2H-CuFeO2 (P63/mmc)
functional: r2SCAN
enthalpy of formation: -1.22 eV atom⁻¹
experiment: CuFeO2 (R-3m): formation enthalpy -127.3 kcal/mol (single crystal, 298 K)

Tm₃NbO₇ (Cm, no. 8)
functional: PBE
atomic volume: 13.1 A^3/atom

baddeleyite-type NbON (P21/c)
functional: an optimally tuned hybrid (PBE-based, with a spin-orbit correction)
computed energy difference ΔEg between the smallest direct and fundamental band gaps using the optimally tuned (OT) hybrid: 0.12 eV

Mg₅Ag (P6̄2m, no. 189), NM calculation
functional: r2SCAN
atomic volume: 20.9 A^3/atom

4H-BaCrO₃
functional: HSE06
computed energy band gap: 0.39 eV

tetragonal bismuth oxychloride
functional: r²SCAN+rVV10
bulk modulus K: 61 GPa
experiment: BiOCl (P4/nmm): bulk modulus 54 GPa (nanostructure, high-pressure X-ray diffraction)

Cr₂VWO₈ (Imm2, no. 44)
functional: r²SCAN+U
enthalpy of formation: -2.33 eV atom⁻¹

VCrB4 (P6/mmm), no spin
functional: r2SCAN
ρ: 5.35 g/cm^3
cohesive energy of the solid: 5.99 eV atom⁻¹
N(EF): 0.464 per eV per atom

Rb₂YBrF₄ (P4/mmm, no. 123)
functional: r²SCAN+rVV10
total magnetic moment per atom: 0.00 μB/atom

Ba₂GdAlO₅ (P2₁/m, no. 11)
functional: r2SCAN
total magnetic moment per atom: 0.00 μB/atom

Rb₂Ge₂O₃ (I2₁3, no. 199)
functional: HSE06
computed direct band gap: 2.53 eV

Hf3N3SeCl (R3m)
functional: r²SCAN+rVV10
computed energy band gap: 1.22 eV

B2SeS (R-3m)
functional: r2SCAN
total magnetic moment per atom: 0.00 μB/atom

FeBr₂ (iron(II) bromide) (Pnma, no. 62)
functional: r²SCAN+U+rVV10
E(lowest non-altermagnetic order) − E(lowest altermagnetic order): 2.2 meV per magnetic atom

Tl₂ZrS₃ (P2₁/m, no. 11)
functional: r²SCAN+rVV10
atomic volume: 25.3 A^3/atom
experiment: volume 25.30 Å³/atom (293 K, diffraction)

U₅Si₃C (P6₃/mcm, no. 193)
functional: r2SCAN
total magnetic moment per atom: 0.15 μB/atom

EuIrSnGe (Cmc2₁, no. 36)
functional: r2SCAN
rigidity modulus: 35 GPa
modulus of elasticity: 90 GPa

Ta2WMo3P2 (Fmm2)
functional: PBEsol
enthalpy of formation: -0.51 eV atom⁻¹

Ra3Fe4CrO12 (C2)
functional: PBE+U
total magnetic moment per atom: 0.00 μB/atom

Ca₂RhOsO₆ (P2₁/c, no. 14)
functional: r2SCAN
remark: the magnetic order is undecided
total magnetic moment per atom: 0.30 μB/atom

LuOI (P4/nmm)
functional: optB86b-vdW
total magnetic moment per atom: 0.00 μB/atom

CaWO₄ (calcium tungstate) (I4₁/amd, no. 141)
functional: r2SCAN
ρ: 5.30 g/cm^3
cohesive energy of the solid: 6.37 eV atom⁻¹
experiment: CaWO4 (I41/a): density 6.06 g/cm³ (phosphor)

cubic europium(II) fluoride
functional: r²SCAN+U, with Eu²⁺ and U = 5 eV
Eg (r2SCAN+U, 4f electrons included): 2.37 eV

Eu₂Lu₄Zn₃Al₃ (I4/mmm, no. 139)
functional: PBE
ρ: 7.63 g/cm^3
E_compound − E_competing phases: 28 meV per atom
cohesive energy of the solid: 3.18 eV atom⁻¹
N(EF): 0.82 per eV per atom